{"compound": "stannite-type Cu2CdSnSe4", "method": "B3LYP", "a [Å]": 5.979, "cell length c [Å]": 11.728, "measured": "a = 5.832 Å (tetragonal)"}
{"compound": "Ba3MgSb2O9", "space_group": "#194", "method": "revPBE", "a [Å]": 5.966, "cell length c [Å]": 14.766, "measured": "a = 5.844, c = 14.409 Å (diffraction)"}
{"compound": "ScAg2", "space_group": "#139", "method": "MS2", "a [Å]": 3.511, "cell length c [Å]": 8.891, "measured": "a = 3.519, c = 8.992 Å (MoSi2 type)"}
{"compound": "half-Heusler GdPdBi", "method": "optB86b-vdW", "a [Å]": 6.716, "measured": "a = 6.68 Å (single crystal, XRD on crystal facets)"}
{"compound": "kagome metal CsTi3Bi5", "method": "SCAN", "a [Å]": 5.762, "cell length c [Å]": 9.690}
{"compound": "MnSO4", "space_group": "Cmcm", "method": "HSEsol", "a [Å]": 5.239, "b lattice parameter [Å]": 8.042, "cell length c [Å]": 6.767, "measured": "a = 5.267, b = 8.046, c = 6.848 Å (diffraction, on the paper's own axes)"}
{"compound": "Mo2S3", "space_group": "P21/m", "method": "SCAN", "a [Å]": 6.120, "b lattice parameter [Å]": 3.201, "cell length c [Å]": 8.690, "∠(a, c) [deg]": 102.64}
{"compound": "Cs3Bi2Br9", "space_group": "#164", "method": "r2SCAN0", "a [Å]": 8.022, "cell length c [Å]": 9.914, "measured": "a = 7.985 Å (layered vacancy-ordered triple perovskite, powder XRD)"}
{"compound": "Li2TiGeO5", "space_group": "#129", "method": "r2SCANh", "a [Å]": 6.584, "cell length c [Å]": 4.422, "measured": "a = 6.611, c = 4.437 Å (X-ray powder diffraction)"}
{"compound": "hexagonal GeO2", "method": "MS2", "a [Å]": 4.979, "cell length c [Å]": 5.683, "measured": "a = 4.972, c = 5.648 Å (quartz type)"}
{"compound": "xenotime TmPO4", "method": "B3LYP", "a [Å]": 6.866, "cell length c [Å]": 5.993, "measured": "a = 6.839, c = 5.986 Å (tetragonal)"}
{"compound": "TiFe", "space_group": "Pm-3m", "method": "DFT (LDA)", "a [Å]": 2.885, "measured": "a = 2.976 Å"}